Task: estimate the GGA-PBEsol result for Al (311) (thickness t = 3.6 Å).
Answer: density of states N(E) averaged over approximately EF ± 0.2 eV 0.638 states/eV per atom

Experiment gives In2Se4Zn (I-42m) a band gap of 1.82 eV (film, 293 K, optical absorption).
Task: estimate the PBE+D3 result for defect stannite In2Se4Zn (101) (thickness t = 10.5 Å).
Answer: theoretical minimum direct band gap 1.011 eV

Q: What does GGA-PBEsol give for CaCoNiP2 (I-4m2)?
A: The V/N is 13.6 Å³ per atom.

Q: What does GGA-PBE give for Sb substituting for S (next to 1 Cd and 3 Zn) in CdHgZnS3 (P3m1) (8.33% Sb) (remark: doubtful: the moment doesn't fit the electron count, so bands are partly filled on this k-mesh)?
A: The theoretical HOMO-LUMO gap is 0.000 eV.

Q: What does GGA-PBE give for CGe3 (11-20) (#156) (thickness t = 3.6 Å)?
A: The IP is 4.63 eV.

Task: estimate the PBE+D3(BJ) result for a sheet of Ga2TeSe (R3m) (1 layer).
Answer: cleavage energy 0.31 J/m^2

Task: estimate the GGA-PBEsol result for Ge3Si2Sn (100) (#31) (8.1 Å film with H-terminated surfaces).
Answer: IP 4.58 eV

Task: estimate the PBE+D3 result for the (100) surface of Mg5CdO6 (C2/m) (9.2 Å film) (remark: doubtful: it includes the strain energy of another functional's geometry).
Answer: surface energy 2.72 J/m^2

Q: What does PET-OMAD-S (machine-learned potential) give for Ti4C3N (Pm-3m)?
A: The heat of formation is -1.23 eV atom⁻¹.

Q: What does GGA-PBE give for ordered ZnS0.75Se0.25 (010) (#8) (thickness t = 3.9 Å)?
A: The ⟨dNN⟩ is 2.286 Å, the vertical distance between the film's topmost and bottommost nuclei is 2.675 Å and the minimum atomic pair distance r_min is 2.267 Å.

Task: estimate the revPBE+D3(BJ) result for Sn-site Bi (BiSn) in ordered Sn0.25Si0.75C (#215) (substituted fraction x = 1/8) (remark: doubtful: it includes the strain energy of another functional's geometry).
Answer: substitutional energy 2.91 eV

Q: What does AM05 give for Mo2Ta2W (#12)?
A: The theoretical energy band gap is 0.00 eV.

Task: estimate the MACE-MPA-0 (machine-learned potential) result for Sc3AlIn2N6 (C2/m).
Answer: bulk modulus B 185 GPa

Task: estimate the GGA-PBE result for ordered Hf0.5Zr0.5O2 (#115) ((001) biaxial strain, ε∥ = +2.4%).
Answer: theoretical largest eigenvalue gap in the neighborhood of the Fermi level 3.813 eV and theoretical HOMO-LUMO gap 3.813 eV

Q: What does GGA-PBE give for ordered Ta0.25Nb0.75 (110) (#225) (thickness t = 11.7 Å)?
A: The ⟨dNN⟩ is 2.798 Å, the vertical distance between the film's topmost and bottommost nuclei is 9.185 Å and the minimum atomic pair distance r_min is 2.772 Å.

Q: What does GGA-PBE give for Al2CoCu (#31) (remark: doubtful: it includes the strain energy of another functional's geometry)?
A: The heat of formation is -0.31 eV atom⁻¹.

Task: estimate the GGA-PBEsol result for Sn-site Cd (CdSn) in D019 Ni3Sn (substituted fraction x = 1/6).
Answer: lattice parameter along the a axis 5.238 Å, unit cell dimension c 4.181 Å, ⟨d⟩ from the doped site to its 12 NNs 2.633 Å and lattice volume change on a per-atom basis -0.032 %

Task: estimate the GGA-PBEsol result for As4Fe (#15).
Answer: minimum atomic pair distance r_min 2.297 Å

Task: estimate the MS2 result for defect chalcopyrite CdAl2Te4 (I-4).
Answer: V/N 32.3 Å³ per atom

As measured, undoped MgO (rock salt, Fm-3m) has a band gap of 7.7 eV.
Task: estimate the rev-vdW-DF2 result for a neutral He interstitial in MgO (Fm-3m) (32-atom cell).
Answer: theoretical largest eigenvalue gap in the neighborhood of the Fermi level 4.943 eV and theoretical HOMO-LUMO gap 4.943 eV

Task: estimate the GGA-PBEsol result for LiNiOS (#160).
Answer: V/N 11.0 Å³ per atom

Q: What does GGA-PBEsol give for a 2D sheet of GaIn2Se3?
A: The electron affinity is 4.27 eV.

Task: estimate the GGA-PBEsol result for Sr2CN2Cl2 (C2/m).
Answer: theoretical minimum direct band gap 4.655 eV

Task: estimate the PBE+D3(BJ) result for Cl4N4SnTiZr2 (#42).
Answer: isotropic shear modulus μ (Hill approximation) 26.87 GPa, modulus of elasticity (Hill average) 65.79 GPa, Γ-point frequency of the computational cell's topmost phonon branch 773.7 cm^-1, alloy formation enthalpy from the Pmm2 parent compounds ZrTiN2Cl2 and ZrSnN2Cl2 1.745 meV atom⁻¹ and νH 0.224

As measured, Nb2O5 (phase not stated) has an electron affinity of 4.25 eV (from conduction band minimum versus vacuum).
Q: What does GGA-PBE give for Nb2O5 (010) (#59) (thickness t = 12.9 Å)?
A: The electron affinity is 4.72 eV.

Task: estimate the GGA-PBE result for ordered NaTa0.5Nb0.5O3 (#146) (remark: doubtful: it includes the strain energy of another functional's geometry).
Answer: alloy formation enthalpy from the R3c parent compounds NaNbO3 and NaTaO3 3.640 meV atom⁻¹

Q: What does GGA-PBEsol give for InMo3Te3 (0001) (#176) (thickness t = 11.4 Å)?
A: The surface energy is 0.92 J/m^2.

Q: What does GGA-PBEsol give for GeLaNi2Si (110) (#107) (thickness t = 4.1 Å)?
A: The electron work function is 3.85 eV.

Q: What does GGA-PBE give for ordered Sr0.25Ca0.75O (#166)?
A: The electron effective mass is 0.54 mₑ.

Q: What does GGA-PBEsol give for As-site Sn (SnAs) (next to 4 Ga) in AlAs2Ga2P (#156) (substituted fraction x = 1/8) (remark: doubtful: the moment doesn't fit the electron count, so bands are partly filled on this k-mesh)?
A: The total spin moment per cell is 0.539 μ_B and the largest atomic spin magnetic moment is 0.158 μ_B.

Q: What does HSE06 give for a film with its surfaces parallel to the (11-20) planes of ordered InP0.5Sb0.5 (slab thickness ca. 9 Å, Miller indices {110} in the underlying cubic lattice, As substitution at the outermost Sb positions)?
A: The theoretical energy band gap is 1.53 eV.

Task: estimate the PBEsol+D3 result for a neutral vacancy on the N sublattice (VN) (site 4 of 8) in ordered Si0.5Ge2.5N4 (#6) (28 atoms/cell) (remark: doubtful: the moment doesn't fit the electron count, so bands are partly filled on this k-mesh).
Answer: total spin moment per cell 0.555 μ_B and largest atomic spin magnetic moment 0.111 μ_B